First-principles data

According to r2SCAN, ilmenite CdTiO3 in R-3 has an atomic volume of 11.8 Å3/atom. Measurements on CdTiO3 (R-3) find a volume of 11.85 Å³/atom (diffraction). According to r2SCAN, PtY2La in Pnma has an atomic volume of 29.7 Å3/atom. According to r2SCAN, Mg13Lu4Nd3 in P4/mmm has an atomic volume of 25.6 Å3/atom. At the r2SCAN+U level, LiCo2O4 in P2/m shows an atomic volume of 9.3 Å3/atom. According to r2SCAN, Ni2ScSi2 in I4/mmm has an atomic volume of 13.7 Å3/atom. According to r2SCAN, DyCoSi3 in I4mm has an atomic volume of 15.4 Å3/atom. According to PBE, L12 AlZr3 has an atomic volume of 21.0 Å3/atom. In experiments on it, the volume is 21.18 Å³/atom (diffraction). At the r2SCAN level, lutetium oxychloride (LuOCl) in P4/nmm shows an atomic volume of 17.3 Å3/atom.